Within DFT (r2SCAN), interstitial B (B_i) in Zn15Ir [P-6m2] is found to have an E_b of one added B atom of -1.97 eV, an effective volume of one added boron atom of 13.7 Å3 and a change in the cell's net magnetic moment due to a single boron interstitial of 0.00 Bohr magnetons.
Within r2SCAN+U, WTaO5 [C2/c] is found to have an energy to create one oxygen vacancy on a crystal facet of 3.95 eV.
Within DFT (r2SCAN), CrGaO3 [C2/c] is found to have an elongation of the Wulff polyhedron of 1, an equilibrium crystal shape (ECS) flatness of 1.378, a fractional area of the dominant set of symmetry-equivalent faces on the Wulff polyhedron of 24 %, a mean specific surface energy of the Wulff polyhedron of 1.55 J/m2, a nanoparticle formation energy (size 5 nm) of -2.119 eV/atom and an equilibrium morphology sphericity of 0.92.
Within DFT-PBEsol, the (001) surface of HfCuGe [I4/mmm] is found to have a surface energy γ of 1.84 J/m2.
Ga-site Ir (IrGa) in β-Ga2O3 was studied in the study of a defect (r2SCAN, against HSE06's band edges), where its defect formation energy (DFE) with E_F at the center of the band gap, under defect-favoring growth conditions equals 0.60 eV.
MgSrO2 [P3121] (ion: O, by: vacancy, directions: 1) was studied in r2SCAN (on a learned potential's structures, which DFT didn't relax again where its forces were small, with any size correction from that potential's own relaxations), where its activation energy for oxygen migration by the vacancy mechanism along the most favourable path equals 0.77 eV.
In experiments on IrV (P4/mmm), the volume is 14.00 Å³/atom (diffraction). Within DFT (r2SCAN), L10 IrV [P4/mmm] is found to have a volume per atom of 13.7 Å^3/atom.
The (100) surface of spinel Y2CdS4 [Fd-3m] was studied in HSE06, as a correction to r2SCAN+rVV10, where its HSE06-calculated ionization energy (IE) equals 6.29 eV and its EA (HSE06) equals 4.19 eV.
Within DFT (r2SCAN), Al2Cu3Li3 [R3m] is found to have a volume per atom of 12.9 Å^3/atom.
Within r2SCANh, Al7YTe16O44 [P1] is found to have a ΔH_f of -1.73 eV/atom.
sulvanite-type Cu3VTe4 [P-43m] was studied in derived from a search for surface states (r2SCAN+rVV10), where its surface band gap as a percentage of the bulk gap at the semi-local level equals 79 %.
Within DFT (r2SCAN), TaGaF6 [Fm-3m] is found to have a volume per atom of 23.2 Å^3/atom.